formula; space group; system; experiment; theory; formation energy [eV/atom]
LaMn3Ni3; P63/mmc; -; -; DFT-r2SCAN; -0.17
MgNiZn; Imma; -; -; DFT-r2SCAN; -0.26
Mo2RbBr4Cl3; C2; -; -; r2SCAN+rVV10; -1.18
Bi2PtCs2; Cmcm; without spin polarization; -; r2SCAN+rVV10; -0.48
GaMnNi2; I4/mmm; -; GaMnNi2 (Fm-3m): formation enthalpy -119 kJ/mol (give or take 0.04, by high-temperature direct reaction calorimetry); DFT-r2SCAN; -0.39
Cd6Hg3Li2S9; P1; -; -; DFT-r2SCAN; -0.73
SrRh2B2; I4/mmm; -; -; DFT-PBE; -0.53
RhSr2SbO6; P21/c; -; -; DFT-PBE; -1.86